Simulation summary

crystal	symmetry	case	functional	remark	result	observed
tetragonal Pa$_2$MgIr$_2$	P4/mbm	-	r2SCAN	-	calculated energy gap 0.00 eV	-
monoclinic Ho$_5$SiSe$_5$	C2/m	-	linear response in r2SCAN	-	EPC constant λ (r2SCAN, SOC-corrected where applicable) 0.19	-
monoclinic Li$_3$Ni$_4$CoO$_8$	C2/m	-	r2SCAN	-	ΔE$_f$ -1.50 eV/atom	-
monoclinic LaNi$_2$B$_2$	C2/c	-	r2SCAN	-	K$_0$ 153 GPa	-
orthorhombic NbAl$_2$	Pnma	-	r2SCAN	-	D$_{calc}$ 5.03 g/cc; energy relative to competing phases 33 meV atom⁻¹; E$_{coh}$ per atom 4.96 eV/atom; density of states at the Fermi energy 0.41 per eV per atom	-
rhombohedral SrHf(BO$_3$)$_2$	R$\bar{3}$	-	PBE0	without LO-TO splitting	ω$_{max}$(Γ) 1272 cm⁻¹	-
trigonal Sc$_3$Sb$_2$S	P$\bar{3}$m1	-	r2SCAN	-	volume per atom 22.7 Å^3/atom	-
monoclinic AlMoO$_3$	C2/c	-	r2SCAN+U	-	magnetization M 0.00 μ_B/atom	-
CaCdZn2S4	I-42m	-	r2SCAN	-	max. principal κ$_L$ (300 K, BTE, r2SCAN) 4.97 W/(m·K)	-
rhombohedral ZnInAsTe	R3m	-	HSEsol	-	magnetization M 0.00 μ_B/atom	-
monoclinic ordered Ga$_{0.75}$Al$_{0.25}$N	Pm	-	Boltzmann equation in r2SCAN+rVV10	-	relative coherence contribution to the lattice thermal conductivity at 300 K (dispersion-corrected r2SCAN) 0.05 %; ratio of largest to smallest principal lattice thermal conductivity at 300 K from the phonon Boltzmann equation at the r²SCAN level 1.31; κ$_{lat}$ along the lowest-conductivity axis (T = 300 K, BTE, r²SCAN) 130.54 W/(m·K); mean phonon Γ/ω (r2SCAN+vdW, 300 K) 0.3 %; orientation-averaged phonon thermal conductivity at 300 K from r²SCAN Boltzmann transport calculations 146.17 W/(m·K)	-
trigonal Ba$_2$IrAu	P$\bar{3}$m1	-	r2SCAN	-	K$_0$ 51 GPa	-
cubic ordered Mg$_{0.25}$Hg$_{0.75}$Te	P$\bar{4}$3m	-	r2SCAN+rVV10	-	ΔE$_f$ -0.37 eV/atom	-
triclinic Tm$_5$Y$_{11}$O$_{24}$	P1	-	r2SCAN	-	D$_{calc}$ 6.26 g/cc; energy relative to competing phases 3 meV atom⁻¹	-
orthorhombic Tm$_5$Al$_2$O$_2$	Imma	-	r2SCAN	-	D$_{calc}$ 8.04 g/cc; energy relative to competing phases 119 meV atom⁻¹; density of states at the Fermi energy 0.42 per eV per atom	-
orthorhombic Na$_2$PtO$_2$	Immm	-	AMSET without the carriers' screening of phonons (r2SCAN's bands fitted to HSE06's, with spin-orbit coupling)	-	hole mobility at 600 K (AMSET) 1 cm2/V·s; (S²σ)_max for hole doping (AMSET, T = 600 K) 5.4 μW/(cm K²); AMSET thermopower at 600 K for 10¹⁹ cm⁻³ hole doping 640 uV/K; p-type zT_max at 600 K for an assumed κ$_{lat}$ 0.30; AMSET hole mobility along the second-best axis at 600 K 0.0 cm2/V·s; 1/τ$_{POP}$ (holes, pure crystal, 600 K) 830.4 per ps	-
monoclinic MgTeO$_4$	P2/c	temperature: 900, bands: hse06, carriers: holes, doping: 19	AMSET (r2SCAN's bands fitted to HSE06's, with spin-orbit coupling)	-	hole mobility at 900 K (AMSET) 0.0 cm2/V·s; AMSET hole mobility along the second-best axis at 900 K 0.0 cm2/V·s; fraction of hole scattering due to polar phonons in the pure crystal at 900 K 96 %; 1/τ$_{POP}$ (holes, pure crystal, 900 K) 1098.1 per ps; μ$_h$ (p = 10¹⁹ cm⁻³, 900 K, AMSET) 0.0 cm2/V·s; p-type conductivity at p = 10¹⁹ cm⁻³ and 900 K (AMSET) 1 S/cm	-
alpha-Si$_3$N$_4$	-	-	DD-r2SCANH	-	calculated energy gap 7.29 eV	optical gap 5.6 eV (powder, diffuse reflectance edge)
orthorhombic Y$_5$Al$_2$Te$_2$	Cmce	-	r2SCAN	-	magnetization M 0.33 μ_B/atom	-
tetragonal Sr$_2$GaTaO$_6$	I4/m	-	r2SCAN	-	ΔE$_f$ -3.05 eV/atom	-
trigonal La$_2$SeS$_2$	P$\bar{3}$m1	-	r2SCAN	-	D$_{calc}$ 4.95 g/cc; energy relative to competing phases 18 meV atom⁻¹; E$_{coh}$ per atom 5.71 eV/atom	-
HP-LaPtSn	-	-	PBEsol	-	magnetization M 0.00 μ_B/atom	-
rhombohedral Zr$_3$Ru$_4$In	R$\bar{3}$m	-	isotropic Eliashberg theory in r2SCAN	-	T$_c$ (iso. Eliashberg, r2SCAN, incl. any SOC correction) 0.0 K	-
monoclinic Tm$_5$S$_7$	C2/m	-	r2SCAN+rVV10	4f moments left out	magnetization M 0.00 μ_B/atom	-